- In$_{2}$Ni$_{3}$S$_{2}$ (No. 166), neutral $\mathrm{Va_{In}}$ defect (8-fold site), supercell of 28 atoms: GGA-PBE average DOS within approximately ±0.4 eV of the Fermi level 0.500 states/eV per atom
- InGaAs2 (P3m1), (11-20) surface, 6.3 Å film: GGA-PBE surface formation energy 0.43 J/m2
- CuScSi (No. 189): vdW-DF2 ΔH$_{f}$ -0.53 eV/atom
- C15 Zn$_{2}$Mg (No. 227), neutral $\mathrm{Va_{Mg}}$ defect, supercell of 24 atoms: GGA-PBEsol average DOS within approximately ±0.4 eV of the Fermi level 0.274 states/eV per atom
- Si6CN7 (P1), middle pair: GGA-PBEsol (remark: doubtful) total spin moment per cell 2 μ_B
- ZrHfTiGeO8 (Pm): MACE-MPA-0 (machine-learned potential) average volume per atom 18.9 Å³ per atom
- SnPt$_{3}$PdTi$_{4}$Si$_{3}$ (No. 160): r2SCAN meta-GGA mass density 8.573 g/cm^3, nearest-neighbor distance averaged over all atoms 2.543 Å, unit cell dimension a 8.418 Å, lattice constant c 10.29 Å, average nearest-neighbor distance around Sn (CN = 4) 2.659 Å, average nearest-neighbor distance around Si (CN = 4) 2.549 Å
- PbSiCS (No. 160), freestanding sheet, 1L: PET-MAD-S 1.6+D3(BJ) (machine-learned potential) ΔH$_{f}$ 0.42 eV/atom
- monoclinic AlNbO4 (C2/m), (100) surface, 5.8 Å film: GGA-PBE (remark: doubtful: it includes the strain energy of another functional's geometry) surface formation energy 0.55 J/m2
- AgP$_{2}$BiSe$_{6}$ (No. 148): r²SCAN+rVV10 calculated smallest direct gap 1.670 eV [measured: smallest direct gap = 1.67 eV (at 20 K, by thermoreflectance, on a thin flake)]
- Ga2AlAs3 (P3m1): WC (remark: doubtful: it includes the strain energy of another functional's geometry) ΔH$_{f}$ -0.37 eV/atom
- SiGe (No. 51), $\mathrm{As_{Ge}}$ defect (next to 2 Ge and 2 Si), 1 in every 16 substituted: GGA-PBEsol (remark: doubtful: it includes the strain energy of another functional's geometry) energy of substitution 0.46 eV
- HfZrN (Cmmm), B substituting for N (next to 4 Hf and 2 Zr), 1 in 8: GGA-PBEsol average DOS within approximately ±0.4 eV of the Fermi level 0.502 states/eV per atom
- NbW3S8 (Pmm2), neutral W vacancy (site 3 of 3), 24-atom cell: PBE+D3(BJ) average DOS within approximately ±0.4 eV of the Fermi level 0.556 states/eV per atom
- W$_{2}$Ta$_{2}$Se$_{7}$Te (No. 1), $\mathrm{I_{Se}}$ defect (site 6 of 7), 1 in every 14 substituted: DFT-LDA average DOS within approximately ±0.4 eV of the Fermi level 0.383 states/eV per atom
- Ta$_{3}$CN$_{2}$ (No. 38), (010) facet, 13.7 Å slab: GGA-PBE work function φ 4.10 eV
- ScN, (001) film, about 11 Å thick: HSE06 hybrid DFT ionisation energy 4.05 eV
- InLi$_{4}$Na$_{2}$Sb (No. 166): MACE-MPA-0 (machine-learned potential) (remark: without LO-TO splitting) highest-frequency Γ mode without LO–TO splitting 279 cm⁻¹
- HfGeO$_{4}$ (No. 65): vdW-DF2 (remark: doubtful: it includes the strain energy of another functional's geometry) ΔH$_{f}$ -2.56 eV/atom
- SnBiSbTe4 (P21/m), sheet, 2 layers: HSE06@PBE calculated smallest direct gap 0.669 eV
- La2Mn3Ir3Ge4 (P2/m), In substituting for Ge, 25% In: GGA-PBEsol average DOS within approximately ±0.4 eV of the Fermi level 0.678 states/eV per atom, spin polarization near E$_{F}$ -39.79 %, total spin moment per cell 7.585 μ_B, maximum local spin moment 2.725 μ_B
- MoW$_{2}$NbSe$_{8}$ (No. 187): r²SCAN+D3(BJ) average DOS within approximately ±0.4 eV of the Fermi level 0.225 states/eV per atom
- ZnMgO$_{2}$ (No. 156), (11$\bar{2}$0) facet, 9.9 Å slab: HSE06@PBE calculated smallest direct gap 3.751 eV [measured: ZnMgO2 (alloy, P63mc): band gap = 4.5 eV (film)]
- fcc Co: DFT-LDA total magnetic moment per atom 1.62 μB/atom [measured: net moment = 1.75 μB/atom (extrapolated to 0 K, by extrapolation from cubic alloys)]
- Ni$_{3}$CoSi$_{8}$ (No. 47), neutral $\mathrm{Va_{Ni}}$ defect (site 2 of 2), relative to the pure elements, supercell of 24 atoms: MACE-MPA-0 (machine-learned potential) E$_{form}$ 2.13 eV
- Cd$_{4}$TeSe$_{2}$S (No. 111): rSCAN calculated band gap 0.91 eV
- hcp Ru, (10$\bar{1}$0) facet, 11.7 Å slab: PW91 (remark: doubtful: it includes the strain energy of another functional's geometry) surface formation energy 2.87 J/m2
- WNbS$_{2}$Se$_{2}$ (No. 8), freestanding sheet, 1L: DFT-LDA (remark: doubtful: it includes the strain energy of another functional's geometry) ΔH$_{f}$ -0.87 eV/atom
- Ga$_{2}$InAlSb$_{4}$ (No. 6): PBEsol+D3(BJ) calculated band gap 0.00 eV
- CuCdMg$_{4}$O$_{6}$ (No. 10), $\mathrm{N_{O}}$ defect (site 1 of 4), 16.7% N doping: PW91 (remark: doubtful: the moment doesn't fit the electron count, so bands are partly filled on this k-mesh) total spin moment per cell 1.881 μ_B, maximum local spin moment 0.784 μ_B
- Ge$_{3}$Si$_{3}$N$_{8}$ (No. 44), neutral $\mathrm{Va_{N}}$ defect (site 3 of 4), relative to the pure elements, supercell of 28 atoms: PET-OMat-S (machine-learned potential) E$_{form}$ 2.21 eV
- TaAs (I41md), (100) surface, 6.9 Å film: GGA-PBEsol (remark: doubtful: it includes the strain energy of another functional's geometry) surface formation energy 2.49 J/m2